formula, symmetry, system, theory, remark, result, experiment
Rb3MnO4, "I-42m, No. 121", -, DFT (r2SCAN), -, magnetic moment 0.25 μB per atom, -
ordered Pt2CuIn0.5Ga0.5, "I4/mmm, No. 139", -, DFT (r2SCAN), -, reflectance at 589 nm 57.17 %; refractive index at 589 nm 2.870; extinction coefficient at 589 nm 3.439; extinction coefficient at 193 nm 1.888, -
Sn3HfO8, C222, on the lattice of Sn3GeO8, BLYP, -, electron effective mass 0.36 electron masses, -
Pt6CoSi7, "P4/mmm, No. 123", -, hybrid DFT (HSE06), -, volume 13.6 Å³ per atom, -
Sc3Cu2Li, "P4/mmm, No. 123", -, DFT (r2SCAN), -, density 4.014 g/cm³; mean distance to the nearest neighbour 2.825 Å; lattice constant a 3.262 Å; lattice constant c 10.45 Å; mean distance from the Li site to its 8 nearest neighbours 3.095 Å, -
Ir2Co, C2/m, -, DFT (r2SCAN), -, calculated band gap 0.00 eV, -
C22H12S2, "P21, No. 4", -, rVV10, -, lattice constant a 6.125 Å; lattice constant b 7.479 Å; lattice constant c 16.11 Å; density 1.533 g/cm³; mean distance to the nearest neighbour 1.213 Å; β of the conventional cell 92.16 °, "a = 6.187, b = 7.662, c = 16.21 Å (single crystal, 293 K, single-crystal X-ray diffraction, on the paper's own axes)"
Fe4PtPdNi2, Cmmm, at 10 GPa, r²SCAN+rVV10, -, magnetic moment 1.72 μB per atom, -
Cu2HgSnS4, "C2, No. 5", -, PET-OMat-S (machine-learned potential), -, energy relative to the I-42m order 4.151 meV/atom, -
hcp Cu, -, -, LAK, -, density of states within about 0.2 eV of the Fermi level 0.317 states/eV per atom; mean Fermi velocity 10.39 10⁵ m/s, -
Ag2P2Se7, C2/m, -, WC, doubtful: it includes the strain energy of another functional's geometry, formation energy 0.20 eV per atom, -
C9H8BrNO, P-1, at 8 GPa, rVV10, without LO-TO splitting, highest zone-center phonon 3196 cm⁻¹, -
Co7Al, "Fm-3m, No. 225", -, DFT (r2SCAN), -, magnetic moment 1.45 μB per atom, -
BaCuAg2In, "I4mm, No. 107", -1.5% axial strain in the [001] direction, DFT (PBEsol), -, volume 23.4 Å³ per atom, -
MgZn5S6, "P3m1, No. 156", -, GLLB-SC, -, electron effective mass 0.21 electron masses, -
Ca5PdAg4, "P4/mmm, No. 123", -, DFT (LDA), -, lowest optical phonon at the zone centre (negative if imaginary) 46.30 cm⁻¹, -
HfAl2F8, C2/m, on the lattice of HfGa2F8, DD-RSH-CAM, -, calculated band gap 5.83 eV, -
ordered Sc0.625Ga0.375N, "Cmmm, No. 65", -, RPA@r²SCAN, -, energy relative to the P2/m order 8.426 meV/atom, -
RhNiAl2, "Pmma, No. 51", -, RPA@r²SCAN, -, formation energy -0.83 eV per atom, -
Zr5Al3, "I4/mcm, No. 140", -2.25% axial strain in the [001] direction, DFT (r2SCAN), -, lattice constant a 11.12 Å; lattice constant c 5.268 Å; density 5.477 g/cm³; mean distance to the nearest neighbour 2.829 Å; shortest distance from Al to its first shell of neighbours 2.634 Å; longest distance from Al to its first shell of neighbours 3.090 Å, "unstrained Zr5Al3 (W5Si3 type, I4/mcm): a = 11.049, c = 5.396 Å; unstrained Zr5Al3 (phase not stated): density 5.392 g/cm³ (X-ray density)"
La2Zn5In3, P-4m2, -, PET-OMat-S (machine-learned potential), -, lowest optical phonon at the zone centre (negative if imaginary) 25.49 cm⁻¹, -
ordered In0.25Ga0.75Sb0.25As0.75, "P1, No. 1", -, r²SCAN+SOC, doubtful: it includes the strain energy of another functional's geometry, formation energy -0.36 eV per atom, -
TeAsBr, "P3m1, No. 156", -, CAM-B3LYP, doubtful: it includes the strain energy of another functional's geometry, energy relative to the C2/m structure 142.6 meV/atom, -
ordered Mg2TeI1.5Br0.5, "Cm, No. 8", -, r²SCAN+D3(BJ), -, calculated band gap 2.08 eV, -
Na2MgIBr3, "Immm, No. 71", 1.5 GPa, MGGAC, -, calculated band gap 4.36 eV, -
Na2LaRuO6, "Fm-3m, No. 225", -, BEEF-vdW, -, volume 15.4 Å³ per atom, -
TlBiSTe, "R3m, No. 160", -, SevenNet-0 (machine-learned potential), -, formation energy -0.38 eV per atom, -
CoFe6Ni7, P4/mmm, -, MEAM (force field), -, lowest optical phonon at the zone centre (negative if imaginary) 39.26 cm⁻¹, -
MgCeNi2P2, "P-3m1, No. 164", -, PBEsol+U, -, density of states within about 0.2 eV of the Fermi level 0.616 states/eV per atom, -
CdGa4P4Se, "R3m, No. 160", at the lattice parameters of CdIn4P4Se, hybrid DFT (HSE06), -, calculated band gap 0.73 eV, -
ordered Cs0.5K0.5CaSb, "P4mm, No. 99", -, DFT (PBEsol), -, volume 40.1 Å³ per atom, -
MnCoIn, "I4mm, No. 107", -, DFT (LDA), -, volume 13.7 Å³ per atom, -